DFT results

When Ag2Ba3Sb4 (space group C2/m) (shear strain of +3% between the [001] and [010] directions) is calculated with PET-MAD-S 1.6 (machine-learned potential), the elastic strain energy is 1.372 meV atom⁻¹ and the shear stress component is 0.438 GPa.
We ran SevenNet-0 (machine-learned potential) on CuO3Se (space group P2_1/m) and found that its average volume per atom is 12.3 Å3/atom. In experiments on CuO3Se (P-1), the volume is 13.20 Å³/atom (diffraction).
When Pb5SnZnSe7 (space group R3m) (+2% uniaxial strain along [0001]) is calculated with r²SCAN, the average volume per atom is 28.1 Å3/atom.
We ran WC on lakargiite (CaO3Zr) (uniaxially strained by +1.6% along [010]) and found that its elastic strain energy is 2.378 meV atom⁻¹ and its longitudinal stress in uniaxial tension (+) or compression (−) is 3.765 GPa.
We ran PET-OMat-S (machine-learned potential) on BaGdS2 (space group R-3m) and found that its G_VRH is 34.55 GPa, its Young's modulus E in the Hill approximation is 86.15 GPa, its C11 is 97.42 GPa, its C12 is 26.70 GPa, its C13 is 42.56 GPa and its C33 is 92.92 GPa.
When Ni2O6SnZr (space group R3) (ferromagnetic configuration) is calculated with PBEsol, the magnetic moment per atom is 0.40 Bohr magnetons per atom.
We ran r²SCAN on AgF3Na2 (space group P-3m1) and found that its m_e* is 0.77 m₀.
When Co10FeNi (space group Pmm2) (external pressure of 5 GPa) is calculated with HSE06 (remark: doubtful: the cell isn't fully relaxed), the theoretical band gap is 0.00 eV.
We ran WC on NiPtSi2Zr2 (space group R3m) and found that its theoretical band gap is 0.91 eV.
We ran AK13 on CuGaMg2Se4 (space group Ama2) (remark: doubtful) and found that its m_h* (harmonic average over directions) is 1.473 m₀.
We ran EV93 on orthorhombic perovskite CdO3Ti (space group Pnma) (under uniaxial strain of +1.6% in the [001] direction, other dimensions fixed) and found that its onset of the high-absorption region (α ≥ 10/μm) is 2.688 eV, its power reflection coefficient at 589 nm is 24.41 %, its n at 589 nm is 2.953, its imaginary refractive index (589 nm) is 0.000, its n at 193 nm is 1.847 and its imaginary refractive index (193 nm) is 1.313.
We ran PET-MAD-S 1.6 (machine-learned potential) on Cd6HgSe5Te2 (space group R3m) and found that its lowest zone-center optical phonon frequency (negative if imaginary) is 16.47 cm^-1.
We ran PBEsol on FeMgPdPt (space group Pmma) (Pmma atomic arrangement with 100% mixed pairs) and found that its average volume per atom is 14.4 Å3/atom.
We ran PBEsol on Rh6Cu3AlIn2 (space group C2/m) and found that its average volume per atom is 13.9 Å3/atom.
We ran LDA on CuSbSeTe (space group R-3m) (remark: doubtful: the gap is so narrow that the bands may be inverted) and found that its m_h* (harmonic average over directions) is 0.416 m₀.
When HgMg2MnTe4 (space group P3m1) is calculated with SevenNet-0 (machine-learned potential) (remark: not the ground state), the average volume per atom is 34.5 Å3/atom.
When Sr2Ti2Sb2OF2 (space group I4/mmm) (+1.5% biaxial strain in the (001) plane) is calculated with r²SCAN, the lowest zone-center optical phonon frequency (negative if imaginary) is 75.68 cm^-1.
We ran TPSS on O6Pb2RuTa (space group P4/mmm) and found that its average volume per atom is 13.0 Å3/atom.
We ran r2SCAN+rVV10 on Se3TeTi2 (space group P-6m2) and found that its theoretical band gap is 0.00 eV.
We ran LDA on As2NbTa (space group Imm2) ((001) plane strained biaxially by +2.4%) and found that its lowest zone-center optical phonon frequency (negative if imaginary) is 130.1 cm^-1.
We ran HSEsol on STe7W4 (space group Pm) ((001) plane strained biaxially by -0.75%) and found that its theoretical band gap is 0.00 eV.
We ran MACE-MPA-0 (machine-learned potential) on AuCuIn2O2Se2 (space group P-4m2) (remark: without LO-TO splitting) and found that its highest phonon wavenumber at q = 0 (without LO–TO splitting) is 473 cm^-1.
We ran rev-vdW-DF2 on SeTeW (space group P-1) (P-1-ordered) and found that its formation enthalpy is -0.25 eV/atom.
When BiPtSe (space group Pmn2_1) (shear strain of +0.75% between the [001] and [100] directions) is calculated with PET-MAD-S 1.6 (machine-learned potential), the elastic strain energy is 0.098 meV atom⁻¹ and the shear stress component is 0.185 GPa.